Computed values

MgP<sub>2</sub>Ru in No. 160; DFT-LDA; formation energy from the elements -0.03 eV atom⁻¹
ordered Ga<sub>0.5</sub>Al<sub>0.5</sub>N in No. 156, under 20 GPa; r2SCAN meta-GGA; computed minimum direct band gap 4.170 eV
AlRu<sub>3</sub> in No. 71; DFT (PBE); a 2.923 angstrom; length of lattice vector b 4.363 angstrom; c 8.632 angstrom; volumetric mass density 9.963 g/cm^3; mean distance to the closest neighbouring atom 2.530 angstrom
Bi<sub>2</sub>GeSe<sub>2</sub>Te<sub>2</sub>, sheet; r2SCAN+rVV10; computed minimum direct band gap 0.753 eV
tetragonal Pt<sub>2</sub>Si, biaxially strained by +2.4% in the (110) plane; MACE-MPA-0 (machine-learned potential) (remark: doubtful; without LO-TO splitting); highest-frequency Γ mode without LO–TO splitting 294 cm^-1
BrCl<sub>2</sub>CsPb perovskite in No. 123, biaxially strained by -1% in the (100) plane; r2SCAN meta-GGA; hole eff. mass (directional harmonic avg.) 0.189 mₑ; strain energy per atom 1.743 meV per atom; average in-plane stress (tensile positive) -0.636 GPa
rhombohedral BaO<sub>3</sub>Ti; SCAN; hole eff. mass (directional harmonic avg.) 1.570 mₑ
CoCu in No. 187; DFT (PBEsol); volume 10.9 Å3/atom
ordered Sn<sub>0.5</sub>Ge<sub>1.5</sub>SiN<sub>4</sub> in No. 44, biaxially strained by -2% in the (001) plane; PET-OMat-S (machine-learned potential); volume 9.9 Å3/atom
GeSeSn<sub>2</sub>Te<sub>2</sub> in No. 156; DFT (PBE); lowest q = 0 optical phonon frequency ν<sub>opt</sub> (minus sign if imaginary) 48.67 cm^-1
AlSb in F-43m; PBEsol+D3(BJ); volume 28.8 Å3/atom [measured: volume 28.86 Å³/atom (diffraction)]
ordered Ga<sub>0.5</sub>In<sub>0.5</sub>Sb in No. 12; DFT (PBEsol) (remark: doubtful: it includes the strain energy of another functional's geometry); formation energy from the elements 0.02 eV atom⁻¹
SrNbSbS6 in P312, +3% uniaxial strain along [0001], other dimensions held; DFT-LDA; strain energy per atom 2.816 meV per atom; uniaxial stress σ (positive in tension) 1.213 GPa
Cu2AlGaO4 in P-3m1; DFT (PBE); lowest q = 0 optical phonon frequency ν<sub>opt</sub> (minus sign if imaginary) 60.99 cm^-1; mean clamped-ion dielectric constant 5.642; polarization-averaged long-wavelength refractive index 2.375
Nb<sub>2</sub>O<sub>8</sub>Pb<sub>3</sub> in No. 5; r2SCAN meta-GGA; hole eff. mass (directional harmonic avg.) 1.197 mₑ
ordered Ge<sub>0.25</sub>Si<sub>0.75</sub> in No. 115; GW (G₀W₀@PBE); computed band gap 0.87 eV
Zr2MoRu3Si3 in Amm2; DFT-LDA; D(E) averaged from about 0.2 eV below to about 0.2 eV above E<sub>F</sub> 0.563 states/eV per atom
NaLiFe2P2 in P4mm; DFT (PBE); D(E) averaged from about 0.2 eV below to about 0.2 eV above E<sub>F</sub> 0.444 states/eV per atom
ordered InAs<sub>0.625</sub>Sb<sub>0.375</sub> in No. 25, Pmm2 configuration, 54% heteroatomic pairs; DFT (PBE); formation energy from the elements -0.18 eV atom⁻¹
CN<sub>2</sub>Zr<sub>3</sub> in No. 164; AM05; D(E) averaged from about 0.2 eV below to about 0.2 eV above E<sub>F</sub> 0.294 states/eV per atom
N<sub>8</sub>Si<sub>3</sub>Zr<sub>3</sub> in No. 146, under biaxial strain of -4.5% in the (0001) plane, other dimensions fixed; DFT (PBE); hole eff. mass (directional harmonic avg.) 1.612 mₑ
ordered Si<sub>0.5</sub>Sn<sub>0.5</sub> in No. 164; GFN1-xTB (tight binding); volume 26.4 Å3/atom
CrCuTe<sub>2</sub> in No. 164; HSE03; largest atomic spin magnetic moment 3.525 μB
ordered Sr<sub>0.5</sub>Ca<sub>0.5</sub> in No. 123; DFT (PBEsol); volume 46.0 Å3/atom